Calculated properties

TaHfWMo (P4mm, tetragonal) by r2SCAN meta-GGA → (ρλ)_ab 5.262 10⁻¹⁶ Ω m², c-axis resistivity–mean free path product 6.127 10⁻¹⁶ Ω m²
Cu2GeO2 (C2/c, monoclinic) by HSE06 hybrid DFT → calculated energy band gap 2.3 eV
BaAl2Se2Te2 (Cccm, orthorhombic), ε_[100] = -1%, uniaxial by HSE06 hybrid DFT → calculated energy band gap 2.9 eV
SrPbAlNbO6 (F-43m) by DFT (PBEsol) → B_0 183 GPa
Hf3TaSe6Te2 (P2/m, monoclinic) by HSE06 hybrid DFT → calculated energy band gap 0.0 eV
MgZn4SSe4 (R3m, rhombohedral) by DFT (PBEsol) → elastic stiffness coefficient c13 38.47 GPa, elastic stiffness coefficient c33 114.7 GPa, elastic stiffness coefficient c44 19.82 GPa, ν_VRH 0.324, longitudinal wave velocity of the polycrystalline aggregate 4.521 km s⁻¹, aggregate shear-wave velocity V_S 2.307 km s⁻¹
BaMgGaSn2 (I-4m2, tetragonal) by DFT (PBEsol) → formation enthalpy -0.4 eV atom⁻¹
WAlO4 (C2/m, monoclinic), -2% equibiaxial strain in (001) by HSE06 hybrid DFT → cell parameter a 8.914 Å, cell length b 5.593 Å, unit-cell parameter c 4.641 Å, theoretical density 7.897 g/cm3, avg. NN distance r_NN 1.886 Å, shortest bond length from O to its first coordination sphere 1.877 Å [experimental value: WAlO4 (C2/m): a = 9.069, b = 5.705, c = 4.541 Å (X-ray diffraction, on the paper's own axes); unstrained WAlO4 (C2/m): density 7.69 g/cm³ (single crystal)]
Ti2MoPd (P4/mmm, tetragonal) by revTPSS → average volume per atom 15 Å³ per atom
MgCd2SeSTe (Cm, monoclinic) by DFT (PBEsol) → average volume per atom 28 Å³ per atom
Nb4PdAg (Cmmm) by r2SCAN meta-GGA → DOS near E_F (about ±0.2 eV) 0.555 states/eV per atom
FeCu2In4 (I4/mmm, tetragonal) by optB86b-vdW (remark: not the ground state) → net spin moment 0.2 μB/atom
Ta4CoSi (I422, tetragonal), ε_[110] = +0.8%, uniaxial by r2SCAN meta-GGA → strain averaged over the two transverse directions -0.219 %
Zr2AlSb3 (P-4m2, tetragonal) by PET-MAD-S 1.6 (machine-learned potential) → average volume per atom 23 Å³ per atom
Al2PN (P4/mmm, tetragonal) by DFT (PBEsol) → DOS near E_F (about ±0.4 eV) 0.180 states/eV per atom, maximum zone-centre vibrational frequency of the computational cell 545.8 cm-1
Cu2ZnGeSe3Te (Cm, monoclinic) by vdW-DF → DOS near E_F (about ±0.2 eV) 0.043 states/eV per atom
Nb4Ti2Mo3 (P-3m1, trigonal) by TPSS → DOS near E_F (about ±0.2 eV) 1.186 states/eV per atom
Cs3Ag2Cl2Br3 (I4/mmm, tetragonal), ε_[110] = -1%, uniaxial by rev-vdW-DF2 → strain energy 0.410 meV atom⁻¹, applied uniaxial stress (σ > 0 for tension) -0.354 GPa
Hf4Se3S5 (P3m1, trigonal) by r2SCAN+D3(BJ) (remark: without LO-TO splitting) → ω_max(Γ) 320 cm-1
Ni2CuSn (I-4m2, tetragonal) by r2SCAN+rVV10 → DOS near E_F (about ±0.2 eV) 0.565 states/eV per atom, Fermi velocity averaged over the Fermi surface 5.606 10⁵ m/s, directionally averaged bare plasma frequency 6.304 eV, ħω_p,ab 6.224 eV, Drude plasma energy ħω_p along the c axis 6.461 eV, ρ × λ (directional average) 7.386 10⁻¹⁶ Ω m²
Rb3K3TeS2Se3 (R3), -1.5% uniaxial strain along [1-100] by DFT (PBEsol) (remark: without LO-TO splitting) → ω_max(Γ) 358 cm-1
HgCu2SiS2Se2 (Fmm2) by DFT (PBEsol) → θ_D from the mean sound velocity 260.7 K
FeCo2AlC (P4/mmm, tetragonal) by DFT (PBEsol) → lowest ω_opt(Γ) (< 0 if imaginary) 182.0 cm-1
Hf2ZrS6 (Cm, monoclinic), ε_[100] = +1%, uniaxial by DFT (PBEsol) → calculated energy band gap 0.8 eV